{"formula": "rhombohedral BaTiO3", "sg": "R3m", "case": "+1.5% uniaxial strain along [11-20]", "experiment": "unstrained BaTiO3 (R3m): volume 12.84 Å³/atom (diffraction)", "xc": "rigid-ion Morse (force field)", "remark": "doubtful", "average volume per atom [Å3/atom]": 12.9}
{"formula": "B3P2N", "sg": "P3m1", "xc": "PET-OMAD-S (machine-learned potential)", "bulk modulus B0 [GPa]": 198}
{"formula": "Ta2ZrN3", "sg": "Ima2", "case": "in the Ta2NbN3 lattice", "xc": "r²SCAN", "mean NN distance [angstrom]": 2.063, "mean bond length between the Zr site and its 6 nearest neighbours [angstrom]": 2.205}
{"formula": "Sn3NbGa2N2", "sg": "P3m1", "xc": "r²SCAN+SOC", "electronic DOS in a window of about ±0.2 eV centered on the Fermi energy [states/eV per atom]": 0.418}
{"formula": "Ta4W5", "sg": "P-3m1", "xc": "r²SCAN", "electronic DOS in a window of about ±0.2 eV centered on the Fermi energy [states/eV per atom]": 0.642}
{"formula": "MgZn7S5Se3", "sg": "P3m1", "xc": "PBEsol", "long-wavelength index of refraction (isotropic average)": 2.500}
{"formula": "ZrSSe", "sg": "P21/m", "case": "+0.75% biaxial strain in the (100) plane", "xc": "LDA", "theoretical minimum vertical band gap [eV]": 0.798}
{"formula": "Sr3Ga2O6", "sg": "I4/mmm", "xc": "PBEsol", "minimum optical phonon frequency ω_min at the Γ point (imaginary modes negative) [cm⁻¹]": 83.13}
{"formula": "GaSeI", "sg": "P21/m", "xc": "LDA", "effective mass of electrons [m_0]": 0.37}
{"formula": "SrBi2O4", "sg": "C2/m", "experiment": "a = 19.301, b = 4.356, c = 6.105 Å (X-ray powder diffraction, on the paper's own axes), density 7.392 g/cm³ (from XRD lattice parameters)", "xc": "r²SCAN+D3(BJ)", "a [angstrom]": 19.27, "length of lattice vector b [angstrom]": 4.328, "length of lattice vector c [angstrom]": 6.037, "crystallographic density Dx [g/cm3]": 7.531, "mean NN distance [angstrom]": 2.126, "β (conventional cell) [°]": 93.90}
{"formula": "TaNiCu4", "sg": "F-43m", "xc": "TM", "average volume per atom [Å3/atom]": 12.2}
{"formula": "MnFe5", "sg": "F-43m", "case": "under 5 GPa pressure", "xc": "PBEsol+SOC", "magnetic moment per atom [μB/atom]": 2.35}